Simulation summary

| Crystal | Space group | Case | Theory | Remark | Top optical phonon [cm⁻¹] | measured |
|---|---|---|---|---|---|---|
| Ge2Si | I41/amd | - | DFT (PBEsol) | without LO-TO splitting | 398 | - |
| HfTaC2 | P-6m2 | - | MACE-MPA-0 (machine-learned potential) | without LO-TO splitting | 540 | - |
| La2O2Te | I4/mmm | - | DFT (PBEsol) | without LO-TO splitting | 420 | - |
| tetragonal AsGa3N2 | I-4m2, no. 119 | - | DFT (PBEsol) | without LO-TO splitting | 553 | - |
| WSiC2 | P3m1 | - | PET-MAD-S 1.6 (machine-learned potential) | without LO-TO splitting | 789 | - |
| orthorhombic CMoN2Ta2 | Amm2, no. 38 | - | PET-OMat-S (machine-learned potential) | without LO-TO splitting | 735 | - |
| chalcopyrite CuInTe2 | - | under 1.5 GPa | DFT (PBEsol) | without LO-TO splitting | 192 | - |
| trigonal Al2MoN2V3 | P3m1, no. 156 | - | MACE-MPA-0 (machine-learned potential) | without LO-TO splitting | 559 | - |
| cubic TaTi2W | F-43m, no. 216 | at the lattice parameters of TaWMo2 | r2SCAN meta-GGA | doubtful; without LO-TO splitting | 269 | - |
| layered alpha-AlLiO2 | - | under 4.5 GPa | DFT (PBEsol) | without LO-TO splitting | 728 | - |
| cubic SrF2 | Fm-3m | - | DFT (PBE) | without LO-TO splitting | 294 | highest zone-centre phonon = 383 cm⁻¹ (fluorite, 300 K) |
| zircon-type AsO4Y | I41/amd, no. 141 | - | DFT (PBE) | without LO-TO splitting | 836 | highest zone-centre phonon = 888 cm⁻¹ (powder, Raman) |
| cubic Mg2Se4Si | Fd-3m, no. 227 | - | DFT (PBEsol) | without LO-TO splitting | 387 | - |
| trigonal AlN3ScY | P3m1, no. 156 | - | PET-OMAD-S (machine-learned potential) | without LO-TO splitting | 675 | - |
| hexagonal AgPSr | P63/mmc, no. 194 | - | PET-OMAD-S (machine-learned potential) | without LO-TO splitting | 253 | - |
| zinc-blende CdTe | F-43m, no. 216 | ε_biax = +2% in the (001) plane, all other strains zero | Stillinger-Weber (force field) | without LO-TO splitting | 165 | unstrained CdTe (F-43m): highest zone-centre phonon = 141 cm⁻¹ (Raman scattering) |